Computed values

Ga₂B₃N₃P₂ (Cm, #8), 5 GPa; WC; harmonic mean of the directional hole effective masses: 0.376 m_e
C14 HfAl2 (P63/mmc); r2SCAN (remark: doubtful: the average over energy may be far from the value at the Fermi level itself, and can even change the other way); mean density of states in a window of roughly ±0.4 eV centred on E_F: 0.319 states/eV per atom
Hf₂Si₃C₄Ge (R3m, #160), +3% equibiaxial strain in (0001); rev-vdW-DF2; mean density of states in a window of roughly ±0.2 eV centred on E_F: 0.165 states/eV per atom; strain energy per atom: 23.50 meV/atom; avg. in-plane stress (+ = tension): 8.694 GPa
Ti₂Ni₂CoAs₄ (Cmce, #64); PBE; E_f: -0.40 eV/atom
ZnBaF₄ (R3̄m, #166); PBEsol; mean atomic volume: 14.8 Å³ per atom; vs observed: ZnBaF4 (Cmc21): volume = 14.93 Å³/atom (290 K, diffraction)
InGa3N4 (P3m1), -1% uniaxial strain along [0001]; PBEsol; mean lateral strain ε_lat: 0.234 %
Ta₂O₅ (Cm, #8), +4.5% [001] uniaxial strain; PBEsol; harmonic mean of the directional hole effective masses: 2.460 m_e
ScLiF₄ (R3̄m, #166); r2SCAN; mean atomic volume: 11.0 Å³ per atom